Calculated properties

When HgSe (F-43m) is measured, the volume is 28.07 Å³/atom (diffraction). We ran PBE+D3(BJ) on wurtzite HgSe (P63mc) and found that its cell volume per atom is 29.9 Å3/atom.
When BAl3As4 (#38) is calculated with PET-OMat-S+D3(BJ) (machine-learned potential), the cell volume per atom is 20.4 Å3/atom.
When Cd2SeTe (#160) is calculated with r2SCAN, the cell volume per atom is 32.0 Å3/atom.
We ran PET-OMAD-S (machine-learned potential) on Sn2CGe (#115) and found that its cell volume per atom is 21.6 Å3/atom.
When defect chalcopyrite ZnGa2S4 is calculated with MACE-MPA-0+D3(BJ) (machine-learned potential), the cell volume per atom is 20.9 Å3/atom.
When Y (P63/mmc) is measured, the volume is 33.18 Å³/atom (diffraction). When hcp Y is calculated with BLYP, the cell volume per atom is 33.7 Å3/atom.
When Co2SiGe (P4/mmm) (-1% uniaxial strain along [110]) is calculated with LDA, the cell volume per atom is 10.9 Å3/atom.
We ran SevenNet-0 (machine-learned potential) on MgZn5S6 (#156) and found that its cell volume per atom is 20.7 Å3/atom.
When YSc4GaN6 (Cm) (+0.5% biaxial strain in the (100) plane) is calculated with PET-OMat-S (machine-learned potential), the cell volume per atom is 12.0 Å3/atom.
When InGa3O6 (R3) (+1.5% biaxial strain in the (0001) plane) is calculated with GFN1-xTB (tight binding), the cell volume per atom is 11.3 Å3/atom.
We ran PBEsol on BaSrTi2O6 (P4mm) (+2% biaxial strain in the (110) plane) and found that its cell volume per atom is 12.6 Å3/atom.
When Pb3LaTa3O12 (#160) is calculated with PBEsol, the cell volume per atom is 13.1 Å3/atom.